First-principles data

## rhombohedral FeIn(BO3)2 (R-3)
r²SCAN+U results
shear elastic modulus: 88 GPa
Young's modulus E: 229 GPa

## (1 0 4)-oriented tetragonal Rb2AgIn7 surface (P-4m2)
r²SCAN results
surface energy γ: 0.5 J/m²

## monoclinic YGa7N8 (Cm)
r²SCAN results
shear elastic modulus: 82 GPa
Young's modulus E: 213 GPa

## YNbGe (P4/nmm)
r²SCAN results
volumetric mass density: 6.63 g/cm³
E_hull (compound itself excluded from the hull): -37 meV per atom
E_coh per atom: 5.57 eV atom⁻¹
electronic DOS g(E_F): 0.32 per eV per atom

## monoclinic La2(CN2)3 (C2/m)
HSE results
computed smallest direct gap: 3.84 eV
bandgap calculated with spin–orbit coupling (SOC): 3.80 eV

## wurtzite BP (P63mc)
r²SCAN results
volumetric mass density: 2.97 g/cm³
E_hull (compound itself excluded from the hull): 14 meV per atom
E_coh per atom: 5.26 eV atom⁻¹
observed: BP (F-43m): cohesive energy 5.14 eV per atom (with the zero-point energy taken out); BP (cubic, F-43m): density 2.9 g/cm³ (298 K)

## tetragonal Sc4Pd3Cu (P4/mmm)
r²SCAN results
atomic volume: 18 Å^3/atom

## tetragonal CaGaAlSe4 (P4/nbm)
r²SCAN+rVV10 results
volumetric mass density: 4.34 g/cm³
E_hull (compound itself excluded from the hull): 13 meV per atom
E_coh per atom: 4.10 eV atom⁻¹